DFT results

- Hf<sub>2</sub>ZrSn<sub>3</sub>N<sub>8</sub> [#1]: DFT (PBE) theoretical energy band gap 1.16 eV
- ordered Ga<sub>0.5</sub>Al<sub>0.5</sub>P<sub>0.25</sub>As<sub>0.75</sub> [#115]: DFT (PBEsol) minimum optical phonon frequency ω<sub>min</sub> at the Γ point (imaginary modes negative) 69.50 cm-1
- PNb<sub>2</sub>VO<sub>10</sub> [#6]: hybrid DFT (HSE06) theoretical energy band gap 2.17 eV
- WHfSTe<sub>3</sub>, sheet: DFT (PBEsol) mean NN distance 2.593 Å, distance between the outermost atomic planes 3.840 Å, unit cell dimension a 3.487 Å, b lattice parameter 6.239 Å, mean bond length between the Hf site and its 6 nearest neighbours 2.746 Å
- VMoN<sub>2</sub> [#164], +1% [0001] uniaxial strain: DFT (r2SCAN) atomic volume 9.4 Å³/atom
- Fe<sub>2</sub>Co<sub>4</sub>ZnSi [#166]: DFT (r2SCAN) (remark: doubtful) density of states within about 0.2 eV of the Fermi energy 0.305 states/eV per atom, spin polarization around the Fermi energy 21.06 %
- W3MoIr2Cu2 [Pm], +1.5% biaxial strain in the (010) plane: SevenNet-l3i5 (machine-learned potential) atomic volume 14.9 Å³/atom
- lead bromide iodide (PbIBr) [#129]: DFT (PBE) atomic volume 38.1 Å³/atom
- SnMgO<sub>2</sub> [#99]: DFT (LDA) atomic volume 16.6 Å³/atom
- CsCl-type CsAu [Pm-3m], +1% uniaxial strain along [110]: DFT (PBE) (remark: without LO-TO splitting) highest phonon wavenumber at q = 0 (without LO–TO splitting) 48 cm-1
- CrAsO4 [Cmcm]: SCAN (remark: not the ground state; doubtful: it includes the strain energy of another functional's geometry) formation energy per atom -1.87 eV/atom; vs experimental value: CrAsO4 (phase not stated): formation enthalpy = -1062.1 kJ/mol (298.15 K)
- TaWS<sub>4</sub> [#187], -0.5% isotropic strain within the (0001) plane: DFT (LDA) density of states within about 0.2 eV of the Fermi energy 0.388 states/eV per atom
- CrNbN2 [R-3m], at 15 GPa: DFT (r2SCAN) (remark: doubtful: it relaxed to a cell whose proportions differ from the given one's by over 8%) atomic volume 9.4 Å³/atom
- ordered Nb<sub>0.25</sub>Ta<sub>0.75</sub>Si [#47]: DFT (r2SCAN) unit cell dimension a 3.556 Å, b lattice parameter 3.723 Å, c 9.482 Å, density 9.896 g/cm3, mean NN distance 2.586 Å
- GaN [P-6m2]: r2SCAN+rVV10 minimum optical phonon frequency ω<sub>min</sub> at the Γ point (imaginary modes negative) -108.3 cm-1
- TiSnS<sub>4</sub> [#74], -1% [010] uniaxial strain: SevenNet-l3i5 (machine-learned potential) strain energy 0.353 meV atom⁻¹, stress along the uniaxial loading direction (positive for tension) -0.504 GPa
- B1 zinc oxide, -3% (110) biaxial strain, out-of-plane dimension fixed: DFT (PBE) mean NN distance 2.104 Å, minimum first-shell coordination distance d<sub>min</sub> of Zn 2.104 Å, longest Zn bond length in the first coordination shell 2.137 Å
- CrS2 [Fd-3m], no spin: DFT (r2SCAN) density of states within about 0.4 eV of the Fermi energy 0.909 states/eV per atom
- Cs2PbGeI6 [P4/mmm]: AM05 theoretical energy band gap 0.85 eV
- strontium copper tellurate [Fm-3m]: DFT (PBE) atomic volume 13.4 Å³/atom; vs experimental value: Sr2CuTeO6 (I4/m): volume = 12.49 Å³/atom (diffraction)
- manganese orthotellurate (Mn<sub>3</sub>TeO<sub>6</sub>) [#148], +1% isotropic strain within the (0001) plane: DFT (PBE) (remark: not the ground state) ε<sub>zz</sub> (z normal to the (0001) plane) -1.084 %
- PtPdTe<sub>4</sub> [#12], -0.8% isotropic strain within the (001) plane: optB88-vdW density of states within about 0.2 eV of the Fermi energy 0.447 states/eV per atom
- Li2Pt [P6/mmm]: WC basal-plane resistivity scaling figure of merit (ρ<sub>0λ</sub>) 25.46 10⁻¹⁶ Ω m², out-of-plane (c-axis) ρλ product 6.683 10⁻¹⁶ Ω m²
- GeBi<sub>2</sub>Sb<sub>2</sub>I<sub>2</sub> [#166], -2.4% (0001) biaxial strain, out-of-plane dimension fixed: rev-vdW-DF2 (remark: doubtful: the gap is so narrow that the bands may be inverted) hole eff. mass (directional harmonic avg.) 0.043 m₀